Simulation summary

At the r²SCAN+rVV10 level, the (110) surface of Zn2TeSe (space group P-4m2) shows a surface energy σ of 0.59 J/m^2. At the r²SCAN+U level, Li₈CoO₆ (space group P6₃cm) shows a highest longitudinal piezoelectric charge constant of 0.597 pC/N, a maximum longitudinal piezoelectric stress coefficient of 0.11 C/m², a maximum effective transverse piezoelectric coefficient e31,f of 0.12 C/m², a hydrostatic piezoelectric strain constant of 1.5 pC/N, a lowest eigenvalue of the piezoelectric strain tensor d_3jk (field along polar axis 3) of 0.1 pC/N and a max. piezoelectric shear coefficient d_shear of 0.8 pC/N. At the r²SCAN level, Na₂GeTeO₆ (space group P3̄1c) shows an average volume per atom of 11.9 Å³/atom. In experiments on it, the volume is 11.96 Å³/atom (diffraction). At the the Boltzmann equation for a metal (r²SCAN, scaled by Ziman's formula, with PBEsol's spin-orbit correction) level, Ca₂Pt₇HgP₃ (space group I4̄m2) shows a ρ_ph(77 K) from Ziman's formula (r2SCAN, with any SOC correction) of 16.50 μΩ-cm. At the r²SCAN level, low-temperature GeS₂ (space group Fdd2) (gap: HSE06, wavelength: 589, thickness: 500) shows a calculated Kane energy at the minimum direct band gap of 0.05 eV. At the r²SCAN level, La5S7 (space group C2/m) shows a smallest principal value of ħω_p of 0.87 eV, a principal plasma energy ratio ħω_p,mid/ħω_p,max of 0.50, a solar absorptance α_s (flat surface) of 79 %, a light transmittance τ_v of a layer of thickness 10 nm under daylight illumination of 85 %, a plasmonic figure of merit −ε′/ε″ at 633 nm of 0.00 and a reflectance at 633 nm of 17 %. According to Boltzmann equation in r²SCAN, tetragonal SrMoO₄ has a proportion of κ_L due to wave-like phonon tunnelling at 300 K (Boltzmann equation, r2SCAN) of 7.45 %, a maximum-to-minimum directional phonon thermal conductivity ratio at 300 K from the r²SCAN functional of 1.17, a κ_lat along the lowest-conductivity axis (T = 300 K, r²SCAN) of 3.32 W/(m·K), a mean relative phonon linewidth at 300 K (r2SCAN) of 2.1 % and a mean κ_lat at T = 300 K obtained by solving the phonon Boltzmann equation with r2SCAN force constants of 3.70 W/(m·K). When SrMoO4 (I41/a) is measured, the thermal conductivity is 4.2 W/(m K) (tetragonal, single crystal, along c, 300 K). According to PBEsol, with HSE06's band energies, SrSn₃S₄ (space group R3m) (carriers: holes) has a hole mobility along the highest-mobility axis (full matrix elements) of 180 cm2/V·s, a basal-plane hole mobility (tetragonal, trigonal or hexagonal crystal) of 150 cm2/V·s, a μ_p ∥ c (uniaxial crystal) of 180 cm2/V·s, a hole mobility weighted by the density-of-states effective mass to the power 3/2 of 33 cm2/V·s, a momentum scattering time of holes of 31 fs and a thermopower magnitude at a hole density of 10¹⁸ cm⁻³ from the same model of 330 μV K⁻¹. At the r²SCAN level, DyInO3 (space group P63cm) shows a κ_lat along the a axis at 300 K from the phonon Boltzmann equation in r2SCAN of 11.62 W/(m·K), a b-axis lattice thermal conductivity at 300 K from the Boltzmann transport equation with r2SCAN of 11.62 W/(m·K), a r2SCAN BTE lattice thermal conductivity along c at 300 K of 13.46 W/(m·K), a MFP below which phonons contribute 50% of κ_lat at 300 K (r²SCAN, BTE) of 141.3 nm, a κ_L (avg., isotopically pure, 300 K, r2SCAN-BTE) of 12.40 W/(m·K) and a 4-phonon to total scattering rate ratio for heat-carrying modes (phonon BTE, r2SCAN, 300 K) of 3.6 %. According to Meep, on r²SCAN with the gap of HSE06, BiScO₃ (space group C2/c) has a flat-lens zone efficiency η under 365 nm illumination of 86 %. According to PBEsol with the coupling to phonons, Ti₂InC MAX phase has an electronic specific heat coefficient γ of 3.08 mJ/(mol K²). At the r²SCAN level, a (011̄2)-oriented dolomite-type MgSn(BO₃)₂ surface shows a surface energy σ of 1.11 J/m^2. According to r²SCAN, CaFe2O4-type SrIn₂O₄ has a κ_lat along the a axis at 300 K from the phonon Boltzmann equation in r2SCAN of 5.62 W/(m·K), a b-axis lattice thermal conductivity at 300 K from the Boltzmann transport equation with r2SCAN of 10.55 W/(m·K), a r2SCAN BTE lattice thermal conductivity along c at 300 K of 5.20 W/(m·K), a MFP below which phonons contribute 50% of κ_lat at 300 K (r²SCAN, BTE) of 33.9 nm, a κ_L (avg., isotopically pure, 300 K, r2SCAN-BTE) of 7.15 W/(m·K) and a 4-phonon to total scattering rate ratio for heat-carrying modes (phonon BTE, r2SCAN, 300 K) of 4.4 %. At the HSE level, PbCu₂O₂ (space group C2/c) shows a calculated smallest valence-to-conduction band separation at the same k-point of 1.72 eV and a calculated energy gap including spin-orbit interaction of 1.47 eV. In experiments on it, the band gap is 1.7 eV (powder, optical measurement). According to r²SCAN, MgHg₂Se₃ (space group Imm2) has an incompressibility of 50 GPa. At the r²SCAN level, WC-type VN (space group P-6m2) shows a λ_ep⟨(ħω)²⟩ in r²SCAN, including any correction for spin–orbit coupling of 160 meV² and a logarithmic moment ω_log of the Eliashberg spectral function at the r2SCAN level, after any spin-orbit correction of 38.5 meV. At the Boltzmann equation in r²SCAN, with Mg's mass set to 63 level, BaMgCoN₂ (space group C2/m) (temperature: 300, mass of: Mg, mass: 63.0) (remark: without scattering by spins) shows a phonon thermal conductivity along the b axis at T = 300 K from r²SCAN Boltzmann transport calculations with the mass of one atomic species modified of 4.16 W/(m·K) and a κ_L along c at 300 K (r2SCAN BTE, mass of one atomic species changed) of 3.89 W/(m·K). According to r²SCAN+rVV10, for one domain at 0 K, Cd₂MnTe₃ (space group P3m1) has an abs(d_33) of 3.1 pC/N. At the HSE level, Ag₂InGaS₄ (space group I4̄) shows a calculated smallest valence-to-conduction band separation at the same k-point of 1.86 eV. According to a photodiode's simulation (drift-diffusion, with HSE06's gap and AMSET on r²SCAN's bands), NaCd₂InS₄ (space group Pmn2₁) (wavelength: 213, thickness: 1000, diameter: 30, bias: 2, gap: HSE06, bands: semilocal) has a QE at 213 nm of 100 % and a J_sat of 1096.8 A/cm². At the r²SCAN level, 1T-TiSe₂ (space group P3̄m1) shows a crystal density of 4.93 g/cc, an energy above the lowest-energy combination of other phases of -46 meV per atom, a cohesion energy of 4.54 eV/atom and a N(E_F) of 0.15 per eV per atom. As measured, it has a density of 5.26 g/cm³ (hexagonal) and a cohesive energy of 4.49 eV per atom (heats of formation). According to HSE, ZrOTe (space group P4/nmm) has a total magnetic moment per atom of 0.00 μB/atom. At the HSE level, Cu₂MnAlSe₄ (space group I4̄) (remark: the magnetic order is undecided) shows a max. atomic moment of 4.33 μB, a volume magnetization μ_0M of 0.26 T and an energy advantage of parallel spin alignment over the best alternative arrangement of 79 meV per magnetic atom. At the Boltzmann equation in r²SCAN+U level, 8H-Ba₂CrTaO₆ shows a κ_C/(κ_P + κ_C) at T = 300 K (r2SCAN+U phonon BTE) of 7.85 % and a mean phonon Γ/ω at 300 K (r2SCAN+U BTE) of 1.30 %.